{"formula": "K₂CdF₂Cl₂", "sg": "No. 139", "xc": "rVV10", "computed E_g (direct) [eV]": 4.314}
{"formula": "HfSnO₄", "sg": "No. 65", "case": "biaxially strained by +0.8% in the (001) plane", "xc": "PBE0@PBE", "computed E_g (direct) [eV]": 4.843}
{"formula": "ordered CdSe₀.₂Te₀.₈", "sg": "No. 160", "experiment": "CdSe0.2Te0.8 (alloy, F-43m): band gap 1.43 eV (photoluminescence)", "xc": "GGA-PBEsol", "computed E_g (direct) [eV]": 0.345}
{"formula": "CaSO₄", "sg": "No. 216", "case": "at 2 GPa", "xc": "GGA-PBEsol", "computed E_g (direct) [eV]": 5.254}
{"formula": "ordered In₀.₂Ga₀.₄Al₀.₄P", "sg": "No. 8", "case": "lattice fixed to that of InGa₂Al₂As₅", "xc": "DFT-LDA", "computed E_g (direct) [eV]": 1.150}
{"formula": "ordered Sn₀.₂₅Ge₀.₅Si₀.₂₅O₂", "sg": "No. 10", "case": "biaxially strained by +0.5% in the (001) plane", "xc": "PBE+D3(BJ)", "computed E_g (direct) [eV]": 1.511}
{"formula": "Bi₂O₂Se", "sg": "No. 139", "case": "at 3 GPa", "xc": "GGA-PBE", "computed E_g (direct) [eV]": 1.465}
{"formula": "ordered In₀.₅Ga₀.₅P₀.₆₂₅As₀.₃₇₅", "sg": "No. 8", "case": "Cm ordering, 50% unlike pairs", "xc": "DFT-LDA", "remark": "doubtful: the gap is so narrow that the bands may be crossed or inverted", "computed E_g (direct) [eV]": 0.102}
{"formula": "cubic perovskite SrHfS₃", "xc": "GGA-PBEsol", "computed E_g (direct) [eV]": 1.087}
{"formula": "spherocobaltite (CoCO₃)", "case": "uniaxial strain ∥ [0001]: +3%, transverse dimensions constant", "xc": "HSE06 hybrid DFT", "computed E_g (direct) [eV]": 4.858, "highest spin magnetic moment among all atomic sites [μ_B]": 2.756}
{"formula": "c-Si", "experiment": "smallest direct gap 3.5 eV (single crystal, approximate)", "xc": "GW (G0W0 from PBE)", "computed E_g (direct) [eV]": 3.167}
{"formula": "rocksalt ZnO", "sg": "No. 225", "case": "biaxially strained by +1% in the (111) plane", "experiment": "unstrained ZnO (P63mc): band gap 3.2 eV (300 K)", "xc": "PBE0@PBE", "computed E_g (direct) [eV]": 3.871}
{"formula": "GeSi₂", "sg": "No. 44", "xc": "GW (G0W0 from PBE)", "computed E_g (direct) [eV]": 1.555}
{"formula": "anatase TiO2", "sg": "I41/amd", "case": "+2.4% biaxial strain in the (001) plane", "experiment": "unstrained TiO2 (anatase, I41/amd): smallest direct gap 3.5 eV", "xc": "GGA-PBEsol", "computed E_g (direct) [eV]": 2.268}
{"formula": "SnGeSe4", "sg": "P-3m1", "xc": "r²SCAN+rVV10", "computed E_g (direct) [eV]": 0.676}
{"formula": "zincblende BeS", "xc": "GW (G0W0 from PBE)", "computed E_g (direct) [eV]": 7.369}
{"formula": "cubic perovskite RbZnF3", "sg": "Pm-3m", "case": "+2% biaxial strain in the (110) plane, other dimensions held", "xc": "GGA-PBEsol", "computed E_g (direct) [eV]": 4.816}
{"formula": "ordered Ga₀.₈₇₅Al₀.₁₂₅P", "sg": "No. 115", "xc": "HSE06@PBE", "computed E_g (direct) [eV]": 2.228}
{"formula": "CuPt-ordered GaAlAs2", "sg": "R3m", "case": "at 2 GPa", "xc": "GW (G0W0 from PBEsol)", "computed E_g (direct) [eV]": 1.876}
{"formula": "ZrSSe", "sg": "No. 156", "case": "uniaxially strained by -1.2% along [112̄0]", "xc": "GW (G0W0 from PBE)", "computed E_g (direct) [eV]": 1.817}
{"formula": "ordered Ca₀.₅Sr₀.₅TiO₃", "sg": "No. 25", "case": "lattice fixed to that of CaSrHf₂O₆", "xc": "PBE+rVV10L", "computed E_g (direct) [eV]": 2.186}
{"formula": "TiSn₃S₈", "sg": "No. 166", "case": "(0001) plane strained biaxially by +2.25%, remaining dimensions unchanged", "xc": "DFT-LDA", "computed E_g (direct) [eV]": 0.374}
{"formula": "CdBe₃SeTe₃", "sg": "No. 25", "xc": "PBE+D3(BJ)", "computed E_g (direct) [eV]": 2.114}
{"formula": "HfGeO₄", "sg": "No. 65", "case": "lattice fixed to that of TiGeO₄", "xc": "GGA-PBEsol", "computed E_g (direct) [eV]": 1.972}
{"formula": "cotunnite (PbCl2)", "sg": "Pnma", "experiment": "band gap 4.86 eV (orthorhombic, 5 K, from n=1 and n=2 excitons, assumed hydrogenic, exciton series)", "xc": "HSE06 hybrid DFT", "computed E_g (direct) [eV]": 5.006}
{"formula": "ordered In₀.₅Al₀.₅P₀.₅As₀.₅", "sg": "No. 160", "xc": "HSE06@PBE", "computed E_g (direct) [eV]": 1.505}
{"formula": "LaYHf₂O₇", "sg": "No. 74", "case": "biaxially strained by +1% in the (100) plane", "xc": "PBE0@PBE", "computed E_g (direct) [eV]": 6.208}
{"formula": "AuHO2", "case": "sheet", "xc": "PBE0@PBE", "computed E_g (direct) [eV]": 4.278}
{"formula": "Mg₃CdZn₂Te₆", "sg": "No. 6", "xc": "mBJ", "computed E_g (direct) [eV]": 2.320}
{"formula": "ZrS₂", "case": "isolated sheet, lattice fixed to that of ZrSe₂", "xc": "rSCAN", "computed E_g (direct) [eV]": 1.300}
{"formula": "cubic CsPbBr₃", "sg": "No. 221", "case": "uniaxially strained by -1.6% along [111]", "xc": "GGA-PBE", "computed E_g (direct) [eV]": 1.738}
{"formula": "Mg₃PAs", "sg": "No. 25", "case": "biaxially strained by -1.5% in the (010) plane", "xc": "HSEsol", "computed E_g (direct) [eV]": 1.705}